Task: estimate the r2SCAN meta-GGA result for Ta₄PdSi (tantalum palladium silicide) (P4/mcc).
Answer: ΔH_f -0.34 eV atom⁻¹

Task: estimate the r2SCAN meta-GGA result for URhSi (P-62m) (remark: the magnetic order is undecided).
Answer: net magnetization 0.00 μB per atom
In the lab, URhSi (Pnma) shows a saturation moment per atom of 0.1903 μB (single crystal, 2 K, SQUID magnetometry).

Task: estimate the r²SCANh result for PbThO3 (P4/nmm).
Answer: ΔH_f -3.01 eV atom⁻¹

Task: estimate the r2SCAN meta-GGA result for ScW₃ReB₅ (scandium tungsten rhenium boride) (Cmcm).
Answer: calculated energy band gap 0.00 eV

Q: What does r2SCAN meta-GGA give for Y3Mg2TiS8 (R-3m) (remark: the magnetic order is undecided)?
A: The largest atomic magnetic moment is 0.81 Bohr magnetons, the magnetisation μ_0M is 0.04 T and the energy advantage of parallel spin alignment over the best alternative arrangement is 0.0 meV per magnetic atom.

Task: estimate the r2SCAN meta-GGA result for ThSbS (Pnma).
Answer: net magnetization 0.00 μB per atom

Task: estimate the r2SCAN meta-GGA result for SrCaSeS (P4mm).
Answer: mean atomic volume 27.0 Å3/atom

Q: What does r2SCAN meta-GGA give for niobium(IV) oxychloride (NbOCl₂) (P2/c)?
A: The mass per unit volume is 3.49 g/cc, the ΔE vs. competing phases is -38 meV per atom and the cohesive energy is 5.04 eV atom⁻¹.

Task: estimate the the RPA on the volume (on PBEsol's orbitals) result for defect chalcopyrite cadmium indium telluride.
Answer: volume in the random-phase approximation 35.02 Å3/atom
Measurements on it find a volume of 34.10 Å³/atom (diffraction).

Task: estimate the DFT (PBE) result for FeBe3 (Pm-3m).
Answer: ΔH_f -0.20 eV atom⁻¹

Task: estimate the DFT (PBE) result for Na₃AlAs₂ (sodium aluminum arsenide) (Ibam) (NSP calculation).
Answer: calculated E_g^dir 0.96 eV

Task: estimate the HSE06 hybrid DFT result for K2NiSb2 (Cmcm).
Answer: calculated E_g^dir 1.22 eV

Task: estimate the an optimally tuned hybrid (PBE-based) result for SrBi₂O₆ (strontium bismuth oxide) (P6₃/mcm).
Answer: tuned short-range Hartree–Fock exchange fraction 20.4 % and Wannier spread Ω of the orbital used for tuning 0.93 Å²

Q: What does HSE06 hybrid DFT give for lanthanum metaborate (LaB₃O₆) (C2)?
A: The calculated E_g^dir is 6.64 eV.

Q: What does DFT (PBE) give for Hf3Rh2Si3 (Cmcm)?
A: The mass per unit volume is 10.47 g/cc, the ΔE vs. competing phases is 15 meV per atom, the cohesive energy is 6.53 eV atom⁻¹ and the density of states at the Fermi level is 0.62 per eV per atom.

Task: estimate the r²SCAN+U+rVV10 result for MnVF₈ (manganese vanadium fluoride) (P2₁) (remark: the magnetic order is undecided).
Answer: net magnetization 0.00 μB per atom

Task: estimate the DFT (PBE) result for Cs₂PtCr₂S₄ (cesium platinum chromium sulfide) (Fmmm).
Answer: mass per unit volume 4.55 g/cc, ΔE vs. competing phases 40 meV per atom and cohesive energy 3.85 eV atom⁻¹

Task: estimate the G0W0 with spin-orbit coupling result for NaAgF₄ (sodium silver fluoride) (I4/mcm).
Answer: calculated energy band gap 5.18 eV

Task: estimate the r²SCAN+rVV10 result for Cd2AuInTe4 (I-42m).
Answer: ΔH_f -0.37 eV atom⁻¹

Task: estimate the DFT (PBE) result for MgH₂P₂O₅ (P-4).
Answer: net magnetization 0.00 μB per atom

Q: What does HSE06 hybrid DFT give for CaLa4ON4 (Imm2)?
A: The calculated energy band gap is 1.54 eV.

Task: estimate the DFT (PBE) result for UPtGe (uranium platinum germanide) (Pnma).
Answer: ΔH_f -0.63 eV atom⁻¹

Q: What does r2SCAN meta-GGA give for Cs₂SnI₂Cl₂ (Fmm2)?
A: The ΔH_f is -1.57 eV atom⁻¹.

Task: estimate the r²SCAN+U result for Mn2OF3 (P-1).
Answer: largest atomic magnetic moment 4.21 Bohr magnetons, magnetisation μ_0M 0.00 T and energy advantage of parallel spin alignment over the best alternative arrangement -6 meV per magnetic atom